{"compound": "Zn2SSe", "space_group": "P3m1", "method": "rev-vdW-DF2", "electron effective mass [m_e]": 0.13}
{"compound": "TiWC", "space_group": "P3m1", "method": "DFT (r2SCAN)", "electronic density of states near the Fermi level (within about 0.4 eV) [states/eV per atom]": 0.356}
{"compound": "Y2TaNbO8", "space_group": "P2", "system": "(1+1) SL", "method": "MACE-MPA-0 (machine-learned potential)", "bulk elastic modulus [GPa]": 138}
{"compound": "TaGeSi", "space_group": "Fdd2", "method": "DFT (PBE)", "electronic density of states near the Fermi level (within about 0.4 eV) [states/eV per atom]": 0.350}
{"compound": "TaPbS2", "space_group": "P63/mmc", "method": "DFT (PBE)", "remark": "doubtful: it includes the strain energy of another functional's geometry", "ΔHf [eV atom⁻¹]": -0.91}
{"compound": "PbSe", "system": "sheet", "method": "rev-vdW-DF2", "remark": "doubtful", "E_vac − E_VBM [eV]": 6.55}
{"compound": "WO2", "system": "freestanding sheet, 2L, θ = 0°, O-over-hollow registry", "method": "DFT (PBE)", "electron affinity (EA) [eV]": 5.09}
{"compound": "Ni4GaGeAl2", "space_group": "P4/mmm", "system": "(1+1) SL", "method": "DFT (PBE)", "ΔHf [eV atom⁻¹]": -0.45}
{"compound": "InGaPAs", "space_group": "Pmm2", "system": "(1+1) SL", "method": "BLYP", "arithmetic mean of the Voigt and Reuss shear moduli [GPa]": 32.57, "VRH Young's modulus [GPa]": 80.03, "Voigt-Reuss-Hill Poisson ratio ν_VRH": 0.229, "hardness (Vickers, empirical estimate) [GPa]": 4.918, "polycrystalline longitudinal sound velocity [km/s]": 4.518, "aggregate shear-wave velocity VS [km/s]": 2.680}
{"compound": "MoSe2", "system": "freestanding sheet, 180°-twisted bilayer with Se in the hollow position", "method": "DFT-LDA", "E_vac − E_VBM [eV]": 5.20}
{"compound": "PdFe2", "space_group": "I4/mmm", "method": "RPBE", "magnetic moment per atom [μB per atom]": 1.99}
{"compound": "cubic CsGeBr3", "space_group": "Pm-3m", "method": "DFT (PBEsol)", "electron effective mass [m_e]": 0.07}
{"compound": "TiSe2", "system": "sheet, two layers, parallel, Se over Ti", "method": "SCAN", "electronic density of states near the Fermi level (within about 0.2 eV) [states/eV per atom]": 0.231}
{"compound": "fluorite-type CoSi2", "method": "DFT (PBEsol)", "atomic volume [A^3/atom]": 12.5, "lab value": "volume 12.87 Å³/atom (diffraction)"}
{"compound": "GaCBr", "system": "freestanding sheet, parallel-stacked bilayer, Br on top of Ga", "method": "PBE+D3(BJ)", "cell length a [angstrom]": 3.411, "avg. NN distance rNN [angstrom]": 2.073, "z_max − z_min of the atomic positions [angstrom]": 17.11, "spacing d between monolayer centers in the bilayer [angstrom]": 10.18}
{"compound": "HfZrTaNbSe8", "space_group": "Pm", "system": "2 + 2 superlattice", "method": "r2SCAN+D3(BJ)", "calculated band-gap energy [eV]": 0.00}